First-principles data

crystal & symmetry & case & method & result & lab value \\
\hline
Mn$_{2}$Co$_{2}$N & Cmmm, orthorhombic & +1% uniaxial strain along [100] & DFT (PBE) & unit-cell parameter a 5.794 Å; b-axis length 6.459 Å; unit cell dimension c 2.806 Å; theoretical density 7.646 g/cc; average nearest-neighbor distance 1.914 Å; shortest center-to-vertex distance in the N coordination polyhedron 1.879 Å & - \\
AlB$_{3}$N$_{4}$ & Pm, monoclinic & +2% uniaxial strain along [100] & rev-vdW-DF2 & unit-cell parameter a 4.561 Å; b-axis length 2.626 Å; unit cell dimension c 5.224 Å; theoretical density 3.105 g/cc; average nearest-neighbor distance 1.549 Å; shortest center-to-vertex distance in the Al coordination polyhedron 1.825 Å & - \\
ScPb$_{2}$SbO$_{6}$ & P4/mmm, tetragonal & - & DFT (PBE) & unit-cell parameter a 5.785 Å; unit cell dimension c 4.118 Å; theoretical density 8.157 g/cc; average nearest-neighbor distance 2.181 Å; shortest center-to-vertex distance in the Sb coordination polyhedron 1.970 Å; longest center-to-vertex distance in the Sb coordination polyhedron 2.059 Å & - \\
CdZnTi₂O₆ & R3 & - & DFT (PBEsol) & unit-cell parameter a 5.161 Å; unit cell dimension c 14.22 Å; theoretical density 5.611 g/cc; average nearest-neighbor distance 1.927 Å; shortest center-to-vertex distance in the Zn coordination polyhedron 2.035 Å; longest center-to-vertex distance in the Zn coordination polyhedron 2.240 Å & - \\
W$_{2}$S$_{3}$Te & Pmc2$_{1}$, orthorhombic & -3.6% uniaxial strain along [100] & PBE+D3(BJ) & unit-cell parameter a 3.122 Å; b-axis length 5.601 Å; unit cell dimension c 12.88 Å; theoretical density 8.725 g/cc; average nearest-neighbor distance 2.448 Å; shortest center-to-vertex distance in the S coordination polyhedron 2.391 Å & - \\
SrZn2Sb2 & P-3m1 & - & DFT (PBEsol) & unit-cell parameter a 4.470 Å; unit cell dimension c 7.607 Å; theoretical density 5.827 g/cc; average nearest-neighbor distance 2.804 Å; shortest center-to-vertex distance in the Zn coordination polyhedron 2.680 Å; longest center-to-vertex distance in the Zn coordination polyhedron 2.766 Å & a = 4.503, c = 7.721 Å (polycrystal) \\
Li$_{4}$CuAsF$_{3}$ & P6/mmm, hexagonal & at 1.5 GPa & DFT (PBEsol) & unit-cell parameter a 5.088 Å; unit cell dimension c 4.892 Å; theoretical density 3.379 g/cc; average nearest-neighbor distance 1.975 Å; shortest center-to-vertex distance in the As coordination polyhedron 2.446 Å; longest center-to-vertex distance in the As coordination polyhedron 2.446 Å & - \\
Na$_{6}$Fe$_{2}$O$_{5}$ & P4$_{2}$/mnm, tetragonal & - & PBE+U & unit-cell parameter a 6.181 Å; unit cell dimension c 10.91 Å & - \\
RuCoNi2Si8 & P2/m & -2.4% biaxial strain in the (001) plane & DFT (PBE) & unit-cell parameter a 6.590 Å; b-axis length 3.737 Å; unit cell dimension c 6.890 Å; theoretical density 5.205 g/cc; average nearest-neighbor distance 2.319 Å; shortest center-to-vertex distance in the Ni coordination polyhedron 2.328 Å & - \\
HfSeS & P-3m1 & -1.5% biaxial strain in the (0001) plane & PBE+D3(BJ) & unit-cell parameter a 3.608 Å; unit cell dimension c 23.85 Å; theoretical density 7.153 g/cc; average nearest-neighbor distance 2.595 Å; shortest center-to-vertex distance in the Se coordination polyhedron 2.647 Å; longest center-to-vertex distance in the Se coordination polyhedron 2.649 Å & - \\
NaCuH2O2 & P-4m2 & - & DFT (PBE) & unit-cell parameter a 4.314 Å; unit cell dimension c 3.318 Å; theoretical density 3.241 g/cc; average nearest-neighbor distance 1.400 Å & - \\
TaVMoSi$_{6}$ & P2, monoclinic & +2.4% biaxial strain in the (001) plane & DFT (PBE) & unit-cell parameter a 4.789 Å; b-axis length 6.652 Å; unit cell dimension c 4.678 Å; theoretical density 6.408 g/cc; average nearest-neighbor distance 2.575 Å; shortest center-to-vertex distance in the Si coordination polyhedron 2.553 Å & - \\